Computed values

Formula & Case & Method & Remark & Bulk elastic modulus [GPa] & observed \\
\hline
cubic spinel Ge$_3$N$_4$ & r2SCAN-optimized structure & AFQMC, under hydrostatic pressure & in a supercell of 14 atoms, carried to the infinite crystal by the RPA & 255 & bulk modulus = 295 GPa (powder, high-pressure equation of state) \\